We ran HSE06 on Tl2ZnSnSe4 [I-42m] and found that its cell volume per atom is 28.0 Å³/atom.

We ran HSE06 on the cadmium iron mercury telluride Cd2FeHgTe4 [Pmm2] ([010] axis strained uniaxially by +2.25%) and found that its cell volume per atom is 34.1 Å³/atom.

When intermetallic Ta2Ni3PdAu2 [I212121] is calculated with r2SCAN, the cell volume per atom is 14.3 Å³/atom.

When SrAu3Pb [P4/nmm] is calculated with HSE06, the cell volume per atom is 25.4 Å³/atom.

When intermetallic TiZnAl [P63/mmc] ([1-100] axis strained uniaxially by +2%) is calculated with HSE06, the cell volume per atom is 15.6 Å³/atom.

We ran PET-OMat-S (machine-learned potential) on Cd3HgS2Se2 [R3m] ((11-20)-plane biaxial strain: -0.8%) and found that its cell volume per atom is 28.0 Å³/atom.

We ran PBEsol on V5Se4 [I4/m] and found that its cell volume per atom is 15.4 Å³/atom.

We ran r2SCAN on intermetallic Mg6Ni8ZnCd [Cmmm] and found that its cell volume per atom is 13.5 Å³/atom.

We ran r2SCAN on intermetallic TaAu5 [P4/mmm] ([100] axis strained uniaxially by -1.5%) and found that its cell volume per atom is 17.5 Å³/atom.

When NOFCl2 [P21/c] is calculated with rev-vdW-DF2, the cell volume per atom is 19.0 Å³/atom.

We ran HSE06 on YbPd2Pt [P4/mmm] (-1.6% biaxial strain in the (001) plane) and found that its cell volume per atom is 17.1 Å³/atom.

We ran r2SCAN+rVV10 on the cobalt chromium sulfide Co2CrS4 [I-42m] (remark: doubtful) and found that its cell volume per atom is 19.2 Å³/atom.

When Y4NO3 [Pm-3m] is calculated with r2SCAN+rVV10, the cell volume per atom is 13.9 Å³/atom.

When intermetallic Fe5Co2Ni [R3m] ((0001)-plane biaxial strain: +1.2%) is calculated with PBEsol, the cell volume per atom is 11.2 Å³/atom.

We ran PBEsol on Bi2CN2O2 [P-3m1] and found that its cell volume per atom is 15.5 Å³/atom.

When KSbTe2 [R3m] is calculated with PET-OMat-S (machine-learned potential), the cell volume per atom is 36.8 Å³/atom.

When intermetallic Al3Mo2Cu [P4/mmm] ((001)-plane biaxial strain: +2%) is calculated with PBEsol, the cell volume per atom is 15.0 Å³/atom.

When the lead cadmium selenide Pb3CdSe4 [I4/mmm] is calculated with WC, the cell volume per atom is 27.5 Å³/atom.

We ran r2SCAN on Rb2UBr6 [Fm-3m] (+1.5% biaxial strain in the (001) plane) and found that its cell volume per atom is 37.6 Å³/atom.

When the lutetium palladium antimonide LuPd2Sb [Fm-3m] is calculated with mBEEF, the cell volume per atom is 18.4 Å³/atom.

Measurements on CrN (Fm-3m) find a volume of 8.92 Å³/atom (diffraction). We ran PET-OMat-S (machine-learned potential) on CrN [I4/mmm] and found that its cell volume per atom is 8.8 Å³/atom.

We ran OFR2 on WPd4 [R-3m] and found that its cell volume per atom is 14.8 Å³/atom.

We ran r2SCAN+rVV10 on intermetallic Rh5RuAl6 [Cmmm] and found that its cell volume per atom is 13.1 Å³/atom.

We ran PET-OMat-S (machine-learned potential) on CaAg2GeS3Se [P21] and found that its cell volume per atom is 24.6 Å³/atom.

In experiments on RuSn2 (I4/mcm), the volume is 19.37 Å³/atom (diffraction). When intermetallic RuSn2 [I4/mcm] is calculated with HSE06, the cell volume per atom is 19.3 Å³/atom.

When HgAsP [R3m] is calculated with HSE06 (remark: doubtful: it relaxed to a cell whose proportions differ from the given one's by over 8%), the cell volume per atom is 27.0 Å³/atom.

When Ca5Mg4Al [P4/mmm] is calculated with PBEsol, the cell volume per atom is 29.0 Å³/atom.

We ran r2SCAN on intermetallic Li4Zn5 [I4/mmm] and found that its cell volume per atom is 14.2 Å³/atom.

When the indium gallium nitride InGaN2 [P-3m1] is calculated with MACE-MPA-0 (machine-learned potential), the cell volume per atom is 11.4 Å³/atom.

When intermetallic VAg5Zn4 [P4/mmm] is calculated with PET-OMat-S (machine-learned potential), the cell volume per atom is 16.2 Å³/atom.

When MgCd2SSe2 [Imm2] is calculated with vdW-DF2, the cell volume per atom is 28.9 Å³/atom.

When the silver copper indium telluride AgCuIn2Te4 [I-4] is calculated with r2SCAN, the cell volume per atom is 32.1 Å³/atom.